Br2Ni [R-3m, #166] (+2.4% biaxial strain in the (0001) plane, other dimensions held) was studied in vdW-DF-C09, where its largest spin moment on one atom equals 1.365 μB, its energy relative to the unstrained cell equals 9.088 meV/atom and its mean in-plane stress, positive in tension equals 2.572 GPa. Experiment gives unstrained Br2Ni (R-3m) an ordered moment of 2 μB (for Ni). CdHgMn2S4 [P3m1, #156] was studied in HSE (remark: not the ground state), where its largest spin moment on one atom equals 4.331 μB.